First-principles data

[PBEsol] Nb7C6 (No. 148), (02-21) slab: work function = 3.44 eV
[r2SCAN] SrCaLaCu2ZnSi3 (No. 40), (110) slab: work function = 3.53 eV
[r2SCAN] V3Mo2Re4N8 (No. 187), (0001) slab: work function = 7.25 eV
[r2SCAN+rVV10] Ba2O (No. 129), (110) slab: work function = 2.14 eV
[r2SCAN] CoGe4As2 (No. 164), (0001) slab, no spin: work function = 4.79 eV
[r2SCAN+rVV10] KNbTe2 (No. 11), (001) slab: work function = 1.71 eV
[r2SCAN] YNi2 (P6/mmm), (10-12) surface: work function = 3.48 eV
[r2SCAN] TaS2 (No. 194), (0001) slab: work function = 5.95 eV; vs measured: TaS2 (P63/mmc): work function = 5.6 eV
[r2SCAN] Sc2Co3Ga (No. 166), (0001) slab: work function = 3.32 eV
[r2SCAN] CaScGe (No. 129), (001) slab: work function = 2.05 eV
[r2SCAN] Ba4ZnO (Cmcm), (010) surface: work function = 2.41 eV
[r2SCAN] Ba2Pd3 (No. 64), (021) slab: work function = 1.95 eV
[r2SCAN+rVV10] Y3Si4 (No. 63), (114) slab: work function = 3.56 eV
[r2SCAN] YMg2Au (No. 63), (041) slab: work function = 3.27 eV
[r2SCAN] Co3Al2Si (No. 164), (10-10) slab: work function = 4.60 eV
[r2SCAN+rVV10] Ti2SiC (No. 194), (10-10) slab: work function = 4.17 eV
[r2SCAN] LaY2Pt9 (R-3m), (10-14) surface: work function = 3.68 eV
[r2SCAN] Ti2Ge3As (No. 63), (010) slab: work function = 5.06 eV
[r2SCAN] TaNb2C2 (No. 166), (0001) slab: work function = 4.60 eV
[r2SCAN] Re3Al2B (No. 213), (310) slab: work function = 4.68 eV
[r2SCAN] TaPt (No. 129), (111) slab: work function = 4.32 eV
[r2SCAN] TiNb2B4 (No. 71), (121) slab: work function = 4.25 eV
[r2SCAN] YAlSi2 (P-3m1), (01-12) surface: work function = 3.68 eV
[r2SCAN] TiTaFeCoAs2 (No. 25), (010) slab, no spin: work function = 4.06 eV
[r2SCAN] Hf5Ge3B (No. 193), (21-30) slab: work function = 4.38 eV
[r2SCAN+rVV10] W2Fe2GaSb (No. 122), (110) slab, no spin: work function = 4.65 eV
[r2SCAN] OsIrSiP3 (Pm), (010) surface: work function = 4.93 eV
[PBEsol] UCoGeH2 (No. 194), (10-12) slab: work function = 3.74 eV
[r2SCAN] V2B5 (C2/m), (001) surface: work function = 6.51 eV
[r2SCAN] ScGe2 (Cmcm), (151) surface: work function = 3.65 eV
[r2SCAN+rVV10] Th2SiC (No. 166), (01-15) slab: work function = 2.78 eV
[r2SCAN] TiCu24Al7 (No. 225), (100) slab: work function = 4.41 eV